Co₃Mn₅ (Cmmm, orthorhombic) | r2SCAN | cell volume per atom: 12.2 Å^3/atom
MgTe₄Zn₃ (I4̄2m, tetragonal) | HSE06 | cell volume per atom: 30.2 Å^3/atom
Ho₂S₃ (R3̄c, rhombohedral) | r²SCAN+rVV10 | cell volume per atom: 24.6 Å^3/atom
tetragonal BFe₂ | revTPSS | cell volume per atom: 8.8 Å^3/atom [measured: volume = 9.24 Å³/atom (diffraction)]
Al₃LiRh (Cmcm, orthorhombic) | r²SCAN+rVV10 | cell volume per atom: 13.8 Å^3/atom
Li2BaGeS4 (I-42m) | HSE06 | cell volume per atom: 22.5 Å^3/atom
Na2Au (I4/mcm) | r2SCAN | cell volume per atom: 24.9 Å^3/atom [measured: volume = 25.31 Å³/atom (diffraction)]
B20 RhSi | r2SCAN | cell volume per atom: 12.8 Å^3/atom [measured: RhSi (P21/c): volume = 13.04 Å³/atom (diffraction)]
Ag₂HgS₂Se₂Sn (C2, monoclinic) | r²SCAN+rVV10 | cell volume per atom: 25.8 Å^3/atom
CuLi (Fd3̄m, cubic) | r2SCAN | cell volume per atom: 12.5 Å^3/atom
ZnGaAlTe4 (I-4) | r2SCAN | cell volume per atom: 30.9 Å^3/atom
perovskite MnO₃V | r2SCAN | cell volume per atom: 9.8 Å^3/atom